DFT results

| Compound | Symmetry | Case | Method | Remark | Result | measured |
|---|---|---|---|---|---|---|
| NaAlH4 | I41/a | -4.5% biaxial strain in the (001) plane, other dimensions held | PBE+D3 | - | theoretical smallest direct gap 4.653 eV | - |
| trigonal InTe<sub>2</sub> | P-3m1 | under biaxial strain of +1% in the (001) plane | PBE | - | volume 31 Å³ per atom | - |
| orthorhombic Sn<sub>3</sub>HfF<sub>10</sub> | Pmmm | - | PBE | - | formation energy -2.6 eV per atom | - |
| orthorhombic Ba<sub>3</sub>SrSn<sub>4</sub>O<sub>12</sub> | Pmm2 | - | PBE | - | theoretical smallest direct gap 1.299 eV | - |
| tetragonal BaCdPF | P4/nmm | - | LDA | - | formation energy -2.0 eV per atom | - |
| rhombohedral ZrTiC | R3m | - | SCAN | doubtful: it includes the strain energy of another functional's geometry | formation energy -0.7 eV per atom | - |
| trigonal In<sub>9</sub>Al<sub>2</sub>GaTe<sub>3</sub>Se<sub>9</sub> | P31m | +2% equibiaxial strain in (0001), other strain components zero | PBE+D3(BJ) | doubtful: the gap is so narrow that the bands may be inverted | hole mass (harmonic mean over directions) 0.103 m_e | - |
| NbVN2 | P3m1 | - | PBEsol | - | mean Fermi velocity 2.608 10⁵ m/s | - |
| BaCu3O4 | Cmmm | +2% biaxial strain in the (001) plane | LDA | - | volume 14 Å³ per atom | unstrained BaCu3O4 (Cmmm): volume = 14.80 Å³/atom (diffraction) |
| Fe9CoPtPd | Pm | +1.6% uniaxial strain along [001] | PBEsol | - | longest distance from Pd to its first shell of neighbours 3.213 Å; mean transverse strain -0.567 % | - |
| Nb2MoSi6 | Immm | - | PBE | - | theoretical band gap 0.0 eV | - |
| tetragonal Bi<sub>2</sub>O<sub>2</sub>Te | I4/mmm | - | PET-MAD-S 1.6 (machine-learned potential) | - | volume 20 Å³ per atom | - |